Calculated properties

Task: estimate the LDA result for Cs2Pb2Cl3Br3 (space group Pmmm) (+0.8% uniaxial strain along [010]).
Answer: hole effective mass mh* harmonically averaged over directions 0.153 mₑ

Task: estimate the rev-vdW-DF2 result for cubic NbKO3 (uniaxial strain ε = -2.4% along [111]) (remark: doubtful).
Answer: hole effective mass mh* harmonically averaged over directions 1.487 mₑ

Q: What does PBEsol give for Tl3AsO3 (space group R3m) (remark: doubtful)?
A: The hole effective mass mh* harmonically averaged over directions is 1.043 mₑ.

Q: What does PBEsol give for CsBSe3 (space group P21/c) (remark: doubtful)?
A: The hole effective mass mh* harmonically averaged over directions is 1.093 mₑ.

Q: What does PBEsol give for TiSiC2 (space group P63mc) (remark: doubtful)?
A: The hole effective mass mh* harmonically averaged over directions is 1.560 mₑ.

Q: What does rSCAN give for ordered W0.5Mo0.5O3 (space group P21) (remark: doubtful)?
A: The hole effective mass mh* harmonically averaged over directions is 1.665 mₑ.

Q: What does PBEsol+D3 give for Al6P5As (space group P3m1) (at 1 gigapascals)?
A: The hole effective mass mh* harmonically averaged over directions is 0.381 mₑ.

Task: estimate the PBE result for Au2Na4SbAs (space group Amm2).
Answer: hole effective mass mh* harmonically averaged over directions 0.298 mₑ

Q: What does PBE give for Zn8S2Se3Te3 (space group Pm) ((001) in-plane biaxial strain of -3%)?
A: The hole effective mass mh* harmonically averaged over directions is 0.239 mₑ, the strain energy per atom is 16.78 meV atom⁻¹ and the mean in-plane stress σ∥ (positive = tensile) is -3.648 GPa.

Q: What does LDA give for K4SbTaO6 (space group P3) (remark: doubtful)?
A: The hole effective mass mh* harmonically averaged over directions is 6.143 mₑ.

Task: estimate the TPSS result for Cs3BrI2 (space group C2/m).
Answer: hole effective mass mh* harmonically averaged over directions 1.119 mₑ

Task: estimate the LDA result for CdZnSSe (space group P3m1) (+3.6% uniaxial strain along [0001], other dimensions held) (remark: doubtful: the gap is so narrow that the bands may be inverted).
Answer: hole effective mass mh* harmonically averaged over directions 0.151 mₑ

Task: estimate the r2SCAN result for TiTlCsH6 (space group P3m1).
Answer: hole effective mass mh* harmonically averaged over directions 2.373 mₑ

Q: What does r2SCAN give for Cd4Mg2Se3Te3 (space group P3m1) (uniaxial strain ε = -0.8% along [11-20]) (remark: doubtful: the differences between the cells may be largely numerical noise or rounding)?
A: The hole effective mass mh* harmonically averaged over directions is 0.339 mₑ.

Task: estimate the PBEsol result for ordered Cd0.8Hg0.2Te (space group Imm2).
Answer: hole effective mass mh* harmonically averaged over directions 0.081 mₑ, GH 14.14 GPa and Young's modulus (Voigt–Reuss–Hill average) 38.10 GPa

Q: What does PBEsol give for NaLiNb2O6 (space group R3) (+2.4% biaxial strain in the (0001) plane) (remark: doubtful)?
A: The hole effective mass mh* harmonically averaged over directions is 3.504 mₑ.

Task: estimate the GLLB-SC result for Li2BiNbO6 (space group R3) (+0.5% uniaxial strain along [0001]) (remark: doubtful).
Answer: hole effective mass mh* harmonically averaged over directions 2.953 mₑ

Task: estimate the SCAN result for ordered Sn0.5Si0.5O2 (space group P63mc) (remark: doubtful).
Answer: hole effective mass mh* harmonically averaged over directions 2.820 mₑ

Task: estimate the rVV10+U result for KLaHf2O6 (space group Amm2).
Answer: hole effective mass mh* harmonically averaged over directions 1.405 mₑ

Task: estimate the GFN1-xTB (tight binding) result for Mo2WS6 (space group Cm).
Answer: hole effective mass mh* harmonically averaged over directions 0.864 mₑ

Task: estimate the LDA result for Zn2Cd2MgTe5 (space group Imm2) ((001) in-plane biaxial strain of -2%).
Answer: hole effective mass mh* harmonically averaged over directions 0.202 mₑ

Task: estimate the PBE result for tetragonal Ruddlesden-Popper Sr3Hf2O7 (space group I4/mmm) (+1.2% uniaxial strain along [110]).
Answer: hole effective mass mh* harmonically averaged over directions 1.415 mₑ, strain energy per atom 1.170 meV atom⁻¹ and uniaxial tensile stress (negative in compression) 2.230 GPa

Q: What does r²SCAN+rVV10 give for In8TeSSe6 (space group P3m1)?
A: The hole effective mass mh* harmonically averaged over directions is 0.344 mₑ.

Q: What does PBE give for BiTaK2O6 (space group Fm-3m) (remark: doubtful: the gap is so narrow that the bands may be inverted)?
A: The hole effective mass mh* harmonically averaged over directions is 1.482 mₑ.

Q: What does r²SCAN+D3(BJ) give for SnF4 (space group I4/mmm) ((001) in-plane biaxial strain of +1.6%) (remark: doubtful)?
A: The hole effective mass mh* harmonically averaged over directions is 3.236 mₑ.

Q: What does MS2 give for NaLaHfSnO6 (space group I-4) (-1.6% uniaxial strain along [110])?
A: The hole effective mass mh* harmonically averaged over directions is 1.718 mₑ.

Task: estimate the PBEsol result for AlInSc2N4 (space group P4/mmm).
Answer: hole effective mass mh* harmonically averaged over directions 0.284 mₑ, GH 139.1 GPa, Young's modulus (Voigt–Reuss–Hill average) 338.9 GPa, c11 417.5 GPa and c12 75.08 GPa

Q: What does mBJ give for In2YN3 (space group C2/c) (remark: doubtful)?
A: The hole effective mass mh* harmonically averaged over directions is 0.640 mₑ.

Task: estimate the PBE result for moissanite-6H (SiC) (under biaxial strain of +2% in the (10-10) plane, other dimensions fixed).
Answer: hole effective mass mh* harmonically averaged over directions 0.625 mₑ, strain energy per atom 13.70 meV atom⁻¹ and mean in-plane stress σ∥ (positive = tensile) 10.30 GPa
In experiments on unstrained SiC (6H, P63mc), the hole mass is 1 m_e.

Q: What does LDA give for SnGeSi2O8 (space group P1) (under biaxial strain of +1% in the (001) plane, other dimensions fixed)?
A: The hole effective mass mh* harmonically averaged over directions is 2.581 mₑ, the strain energy per atom is 0.414 meV atom⁻¹ and the mean in-plane stress σ∥ (positive = tensile) is 0.422 GPa.

Task: estimate the r2SCAN result for BiNbO4 (space group Pnna) (+3% shear strain between [100] and [010]).
Answer: hole effective mass mh* harmonically averaged over directions 2.852 mₑ, strain energy per atom 1.049 meV atom⁻¹ and shearing stress 0.833 GPa

Q: What does GLLB-SC give for orthorhombic GeS (space group Pnma) (uniaxial strain ε = +1% along [001])?
A: The hole effective mass mh* harmonically averaged over directions is 0.547 mₑ.
Experimentally, unstrained GeS (orthorhombic layered, Pnma) has a hole mass of 1.59 m_e (along b, 77 K, ARPES).